Simulation summary

Calculations on ordered In0.75Ga0.25P (space group P-43m, No. 215) (using the In3GaAs4 cell parameters) with PET-OMat-S (machine-learned potential) yield a longitudinal speed of sound in a polycrystal of 4.291 km/s, a transverse speed of sound in a polycrystal of 2.772 km/s and an elastic Debye temperature of 297.8 K.
Calculations on Bi2InN3 (space group P-3m1, No. 164) with r2SCAN yield an energy of formation of 0.6 eV per atom.
Calculations on ordered Sn0.5Si0.5C (space group P63mc, No. 186) (under biaxial strain of -1.6% in the (0001) plane) with PBE yield a lattice constant a of 3.288 Å, a lattice constant c of 11.10 Å, a density of 5.461 g/cm³, a mean distance to the nearest neighbour of 1.952 Å, a shortest distance from Si to its first shell of neighbours of 1.863 Å and a longest distance from Si to its first shell of neighbours of 1.986 Å.
Calculations on TiSeTe (space group P3m1, No. 156) with LDA yield a density of states within about 0.2 eV of the Fermi level of 0.418 states/eV per atom, a shear modulus (Hill average) of 29.08 GPa, a Young's modulus (Hill average) of 72.54 GPa, an elastic constant C11 of 111.3 GPa, an elastic constant C12 of 32.00 GPa and an elastic constant C13 of 23.00 GPa.
Calculations on In2Ga3Al3N8 (space group Pm) (Pm order with 60% unlike pairs) with PET-OMat-S (machine-learned potential) yield a volume of 12 Å³ per atom.
With PBEsol, we obtain for Sr5V5Si6 (space group Cm) a volume of 23 Å³ per atom.
With PET-MAD-S 1.6 (machine-learned potential), we obtain for KAgPbN2 (space group P-4m2, No. 115) (remark: without LO-TO splitting) a top optical phonon of 323 cm⁻¹.
With PBEsol, we obtain for SnSi3O8 (space group C2/m) (at 9 GPa) a mean electron mass of 0.40 electron masses.
Calculations on Ba2SnTiO6 (space group Fm-3m) (+1% biaxial strain in the (001) plane) with PET-OMAD-S (machine-learned potential) yield a volume of 13 Å³ per atom.
Calculations on Na6SbBi (space group P-6m2, No. 187) with PET-MAD-S 1.6 (machine-learned potential) yield a shear modulus (Hill average) of 10.48 GPa, a Young's modulus (Hill average) of 26.72 GPa, an elastic constant C11 of 42.58 GPa, an elastic constant C12 of 15.75 GPa, an elastic constant C13 of 5.43 GPa and an elastic constant C33 of 41.17 GPa.
Calculations on PdNi2 (space group I4/mmm) (no spin) with PBE yield an energy relative to the ferromagnetic start of 68.79 meV per Ni atom.
With r2SCAN, we obtain for ordered Cs0.5Li0.5TaO3 (space group Fm-3m, No. 225) a mean electron mass of 0.43 electron masses.
Calculations on silicon(IV) oxide (space group P3121, No. 152) (under biaxial strain of +2.4% in the (0001) plane) with PBEsol (remark: without LO-TO splitting) yield a top optical phonon of 1141 cm⁻¹. Measurements on unstrained SiO2 (P3221) find a highest zone-centre phonon of 1157 cm⁻¹ (1.5 K, infrared reflectivity fit).
With r2SCAN, we obtain for Nb2VN3 (space group Immm, No. 71) a density of states within about 0.2 eV of the Fermi level of 0.390 states/eV per atom, a spin polarisation near the Fermi level of 21.32 % and a largest spin moment on one atom of 1.873 μB.
Calculations on B3 aluminum monophosphide with GFN1-xTB (tight binding) yield a shear modulus (Hill average) of 37.88 GPa, a Young's modulus (Hill average) of 96.22 GPa, an elastic constant C11 of 103.1 GPa, an elastic constant C12 of 53.10 GPa, an elastic constant C44 of 50.02 GPa and a Poisson's ratio (Hill average) of 0.270.
Calculations on ordered Ba0.5Sr0.5HfO3 (space group P4/mmm, No. 123) (+1.2% uniaxial deformation along [001]) with PBEsol yield a mean electron mass of 0.46 electron masses.
Calculations on ordered Mg0.5Zn0.5Al2O4 (space group F-43m, No. 216) (under biaxial strain of +1.2% in the (001) plane) with rigid-ion Morse (force field) yield an energy relative to the unstrained cell of 1.744 meV/atom and a mean in-plane stress, positive in tension of 2.457 GPa.
With PBE, we obtain for LaLuF6 (space group P2/m) (remark: without LO-TO splitting) a top optical phonon of 444 cm⁻¹.
With WC, we obtain for CaMn4O8 (space group R-3m, No. 166) a density of states within about 0.4 eV of the Fermi level of 0.382 states/eV per atom, a spin polarisation near the Fermi level of -98.30 % and a largest spin moment on one atom of 2.354 μB.
With MACE-MPA-0 (machine-learned potential), we obtain for Fe5Co2 (space group C2/m, No. 12) a volume of 12 Å³ per atom.
With PBEsol, we obtain for MnO (space group P42/mmc) (remark: not the ground state) a net moment of 1.6 μB per atom.
With PBE, we obtain for Fe3Co2Ni (space group Cmmm, No. 65) (-1% uniaxial deformation along [010]) a longest distance from Co to its first shell of neighbours of 3.062 Å and a mean transverse strain of 0.396 %.
With PBEsol, we obtain for ordered Sc0.25Ga0.25Al0.5N (space group P3m1, No. 156) a lattice constant a of 3.214 Å, a lattice constant c of 10.37 Å, a density of 4.020 g/cm³, a mean distance to the nearest neighbour of 1.926 Å, a shortest distance from Ga to its first shell of neighbours of 1.955 Å and a longest distance from Ga to its first shell of neighbours of 1.969 Å.
Calculations on Pd5Hg (space group P3m1, No. 156) (under biaxial strain of +1% in the (11-20) plane) with PBE yield a strain normal to the (11-20) plane of -1.257 %.
With LDA, we obtain for MgPb3O4 (space group P4mm, No. 99) a hole mass (harmonic mean over directions) of 2.466 m_e.
With LAK, we obtain for ordered Ba0.5Sr0.5TaO3 (space group P4/mmm, No. 123) a volume of 14 Å³ per atom.
Calculations on ordered Ge0.5Sn0.5O (space group P4mm, No. 99) with LDA yield a volume of 15 Å³ per atom.
Calculations on SnPbO3 (space group Amm2, No. 38) (under biaxial strain of -2.4% in the (001) plane) with PBEsol yield a volume of 13 Å³ per atom. In experiments on unstrained SnPbO3 (Fd-3m), the volume is 15.39 Å³/atom (diffraction).
With PBE, we obtain for Y3FeB7 (space group Cmcm, No. 63) a density of states within about 0.4 eV of the Fermi level of 0.274 states/eV per atom.
With TPSS, we obtain for Cd3S2Se (space group Cm, No. 8) (under biaxial strain of -0.75% in the (100) plane) a computed band gap of 1.1 eV.
With PBEsol, we obtain for SnSi5 (space group P3m1, No. 156) a volume of 22 Å³ per atom.
With PBEsol, we obtain for copper monoxide (space group P63mc, No. 186) a density of states within about 0.2 eV of the Fermi level of 1.113 states/eV per atom, a mean Fermi velocity of 2.292 10⁵ m/s, a shear modulus (Hill average) of 19.81 GPa, a Young's modulus (Hill average) of 56.93 GPa, an elastic constant C11 of 156.3 GPa and an elastic constant C12 of 129.0 GPa. In the lab, CuO (C2/c) shows a shear modulus of 47 GPa (polycrystal, measured elastic data extrapolated to full density) and a Young's modulus of 125 GPa (polycrystal, measured elastic data extrapolated to full density).